scheelite-type PbMoO4: calculated and measured properties

Highest zone-center phonon (calculated without LO-TO splitting)
- calculated, MS2: 875 cm⁻¹
- calculated, LDA: 876 cm⁻¹
- calculated, r2SCAN: 884 cm⁻¹
- calculated, revTPSS: 857 cm⁻¹
- calculated, BLYP: 841 cm⁻¹
- calculated, r²SCAN0: 937 cm⁻¹
- calculated, AM05: 870 cm⁻¹
- calculated, r²SCAN+rVV10: 885 cm⁻¹
- calculated, optB88-vdW: 853 cm⁻¹
- calculated, PBE0: 921 cm⁻¹
- calculated, HSE06: 919 cm⁻¹
- calculated, PBE: 856 cm⁻¹
- calculated, vdW-DF3-opt2: 856 cm⁻¹
- calculated, PBEsol: 867 cm⁻¹
- experiment: 876 cm⁻¹ (tetragonal wulfenite, powder, Raman spectroscopy)
- experiment: 866 cm⁻¹ (powder, Raman)

Volume
- calculated, PET-MAD-S 1.6 (machine-learned potential): 14.91 Å³/atom
- calculated, r²SCAN+SOC: 14.93 Å³/atom
- calculated, PBE0: 15.13 Å³/atom
- calculated, PBE: 15.57 Å³/atom
- calculated, r²SCANh: 14.89 Å³/atom
- calculated, LDA: 13.96 Å³/atom
- calculated, PBEsol: 14.69 Å³/atom
- calculated, B3LYP: 15.7 Å³/atom
- calculated, r2SCAN: 14.96 Å³/atom
- calculated, HSEsol: 14.55 Å³/atom
- calculated, PBEsol, at 300 K with vibrations, on the crystal relaxed again in that: 14.98 Å³/atom
- calculated, revTPSS: 15 Å³/atom
- calculated, HSE06: 15.16 Å³/atom
- calculated, rev-vdW-DF2: 15.08 Å³/atom
- experiment: 14.90 Å³/atom (diffraction)

Longitudinal speed of sound
- calculated, PET-OMAD-S (machine-learned potential): 3.859 km/s
- calculated, r2SCAN: 4.03 km/s
- calculated, PBEsol: 3.99 km/s
- calculated, PET-OMat-S (machine-learned potential): 3.84 km/s
- experiment: 3.83 km/s (298 K)
- experiment: 3.66 km/s
- experiment: 3630 m/s, or 3.63 km/s
- experiment: 3.75 km/s